Crystal  Space group  System  Theory  Remark  Result  experimental value
ordered Ga0.25Sc0.75N  C2/m, #12  -  r2SCAN meta-GGA  -  calculated lowest direct band-gap energy E_dir 1.696 eV  -
CuBS2  I-42d  -  GGA-PBEsol  -  calculated lowest direct band-gap energy E_dir 1.616 eV  optical gap = 3.61 eV (at an unstated temperature, by diffuse reflectance, on a powder)
Ca2YSbO6  Fm-3m, #225  -  SCAN+rVV10  -  calculated lowest direct band-gap energy E_dir 4.125 eV  -
stannite-type Cu2ZnGeS4  -  strained +1.5% in shear between [001] and [100]  r2SCAN meta-GGA  -  calculated lowest direct band-gap energy E_dir 0.789 eV  unstrained Cu2ZnGeS4 (stannite, I-42m): band gap = 2.25 eV (300 K, direct)
Sn6SSeTe4  Cm, #8  lattice parameters set to Pb6SSeTe4 values  HISS+SOC  -  calculated lowest direct band-gap energy E_dir 0.533 eV  -
GeS2  P41212  -  evGW@r²SCAN  -  calculated lowest direct band-gap energy E_dir 4.261 eV  -
B8P6SbAs  Amm2, #38  -  GW (G0W0@r²SCAN)  -  calculated lowest direct band-gap energy E_dir 1.841 eV  -
Cs2InBiI6  Fm-3m, #225  +3% (111) biaxial strain, out-of-plane dimension fixed  HSE06 hybrid DFT  -  calculated lowest direct band-gap energy E_dir 1.335 eV; strain energy E_s 6.982 meV atom⁻¹; average in-plane stress (σ_xx + σ_yy)/2 (tensile > 0) 0.576 GPa  -
Ga2Al5P4As3  R3m  -  HSE06 hybrid DFT  -  calculated lowest direct band-gap energy E_dir 2.517 eV  -
ordered Cs0.5Na0.5O4Br0.5Cl0.5  R3m, #160  -  HSE06 hybrid DFT  -  calculated lowest direct band-gap energy E_dir 5.703 eV; median photon energy of the optical transitions 13.66 eV  -
Cu6SnWS8  F-43m  -  HSE06 hybrid DFT  -  calculated lowest direct band-gap energy E_dir 1.656 eV  -
CdIn2SiO6  R3, #146  -  evGW0@r²SCAN  -  calculated lowest direct band-gap energy E_dir 2.946 eV  -
HfSi5N8  I-4, #82  under biaxial strain of +2% in the (001) plane  HSE06 hybrid DFT  -  calculated lowest direct band-gap energy E_dir 4.751 eV; strain energy E_s 8.048 meV atom⁻¹; average in-plane stress (σ_xx + σ_yy)/2 (tensile > 0) 6.376 GPa  -
AuInGeSe2S2  C2, #5  +1.6% axial strain in the [100] direction  HSE06 hybrid DFT  -  calculated lowest direct band-gap energy E_dir 1.776 eV; strain energy E_s 1.222 meV atom⁻¹; uniaxial normal stress (compression negative) 1.025 GPa  -
Cs2ThI6  Fm-3m, #225  -  HSE06 hybrid DFT  -  calculated lowest direct band-gap energy E_dir 4.035 eV  -
Mg4WTe3O16  C2  -3% biaxial strain in the (001) plane, other dimensions held  RS-DDH  -  calculated lowest direct band-gap energy E_dir 5.330 eV  -
SbNS2Cl6  Immm, #71  pressure: 8 GPa  mBEEF  -  calculated lowest direct band-gap energy E_dir 1.510 eV  -
AlS2  P-1, #2  -  DSH  -  calculated lowest direct band-gap energy E_dir 3.352 eV  -
Ca2SiO4  I4/mmm, #139  pressure: 16 GPa  DD-RSH-CAM  -  calculated lowest direct band-gap energy E_dir 8.819 eV  -
MgZn5Se2Te4  P3m1, #156  -  DD-RSH-CAM  -  calculated lowest direct band-gap energy E_dir 1.914 eV  -
Kr  P63/mmc  +2% uniaxial strain along [1-100], other dimensions held  HSE06+D3  -  calculated lowest direct band-gap energy E_dir 8.632 eV; direction-averaged hole mass m_h (harmonic mean) 3.247 m_e  unstrained Kr (Fm-3m): band gap = 11.6 eV (exciton series limit in absorption and reflection)
Au2AlInO4  R-3m  -  HSE06 hybrid DFT  -  calculated lowest direct band-gap energy E_dir 3.009 eV  -
Ta2MoO8  Cmm2, #35  strained +2.25% in shear between [010] and [001]  HSE06@PBE  doubtful: the cells may differ in a second way, such as a distortion that only some of them made, so their differences needn't come from the stated change  calculated lowest direct band-gap energy E_dir 3.251 eV  -
C18H16O4S2  P21/c, #14  pressure: 4 GPa  M11  -  calculated lowest direct band-gap energy E_dir 8.060 eV  -